DFT results

formula & space group & case & functional & remark & result & experimental value \\
\hline
lithium bismuth oxide LiBiO$_{3}$ & R3c, No. 161 & - & GW (G0W0 from PBE) & - & theoretical smallest direct gap 1.760 eV & LiBiO3 (Pccn): optical gap = 1.7 eV (diffuse reflectance) \\
intermetallic CaCdAl & P$\bar{6}$2m, No. 189 & - & MACE-MPA-0 (machine-learned potential) & - & shear modulus (Hill average) 25.30 GPa; Young's modulus (Hill average) 62.72 GPa; elastic constant C11 69.58 GPa; elastic constant C12 17.64 GPa; elastic constant C13 32.38 GPa; elastic constant C33 57.66 GPa & - \\
sodium beryllium arsenide NaBeAs & F$\bar{4}$3m, No. 216 & - & PET-MAD-S 1.6 (machine-learned potential) & - & volume 16.4 Å³ per atom & NaBeAs (P63/mmc): volume = 18.85 Å³/atom (diffraction) \\
gallium antimonide GaSb & - & - & r²SCAN & - & shear modulus (Hill average) 31.87 GPa; Young's modulus (Hill average) 79.39 GPa; elastic constant C11 83.33 GPa; elastic constant C12 36.37 GPa; elastic constant C44 39.10 GPa; Poisson's ratio (Hill average) 0.246 & shear modulus = 34.2 GPa (isotropic average of measured elastic constants), Young's modulus = 76 GPa (sphalerite), C11 = 88.34 GPa (cubic), C12 = 40.23 GPa (single crystal, 300 K), C44 = 43.2 GPa (cubic), Poisson's ratio = 0.31 (zincblende) \\
wurtzite BeS & - & P = 20 GPa & GGA-PBE & - & theoretical band gap 3.04 eV & BeS (F-43m) at ambient pressure: band gap = 5.5 eV \\
potassium titanium hydride KTiH$_{3}$ & Pm$\bar{3}$m, No. 221 & - & LDA (VWN) & not the ground state & theoretical band gap 0.00 eV & - \\
intermetallic TaMoCo$_{6}$ & P4/mmm, No. 123 & - & EAM (force field) & without LO-TO splitting & top optical phonon 290 cm⁻¹ & - \\
bismuth antimonide BiSb & R3m, No. 160 & - & GGA-PBE & - & bulk modulus 32 GPa & - \\